Simulation summary

Q: What does DD-RSH-CAM with spin-orbit coupling give for GeS (Cmc21)?
A: The theoretical band gap E_g is 1.49 eV.
Experiment gives GeS (orthorhombic layered, Pnma) a band gap of 1.69 eV (80 K, optical absorption).

Q: What does DFT (r2SCAN) give for a (10-2) slab of Co2 O4 Zn1 (P2/m) (spin polarization neglected)?
A: The specific surface energy is 1.35 J/m².

Task: estimate the r²SCAN+U result for pyrochlore-type WO₃.
Answer: D_calc 5.72 g/cm^3 and decomposition energy (negative if stable) 46 meV per atom
When WO3 (P21/c) is measured, the density is 7.16 g/cm³.

Q: What does r²SCAN+rVV10 give for half-Heusler ScPtSb?
A: The bulk modulus B is 128 GPa.

Q: What does G₀W₀@r²SCAN give for NaSbO2 (Pca21) (gap: G0W0)?
A: The theoretical smallest direct gap from G₀W₀, neglecting the electron–hole interaction is 5.25 eV.

Q: What does DFT (r2SCAN) give for the (111) surface of Co3TiO8 (P21/c)?
A: The E_vac − E_F is 7.20 eV.

Task: estimate the DFT (r2SCAN) result for Ba1 Nb1 O3 (P23).
Answer: principal plasma energy ratio ħω_p,mid/ħω_p,max 1, α_sol (flat surface) 78 %, luminous transmittance in daylight (10 nm film) 86 %, localised surface plasmon Q factor (−ε_1/ε_2) for 633 nm light 0.00, spectral reflectance at 633 nm 12 % and polarised reflectance contrast ΔR at 633 nm 0 points

Task: estimate the DFT (r2SCAN) result for Ca1 O6 Sn2 Sr1 (R-3) (carriers: electrons, per-atom: 0.05).
Answer: superconducting critical temperature T_c with 0.05 added electrons per atom in r2SCAN 8.5 K, T_c (anisotropic, r2SCAN, 0.05 e⁻/atom doping) 10.0 K, EPC constant λ at an n-type doping level of 0.05 electrons/atom (r2SCAN) 0.75 and logarithmic average phonon frequency ω_log at a doping of 0.05 electrons per atom in r2SCAN 19.9 meV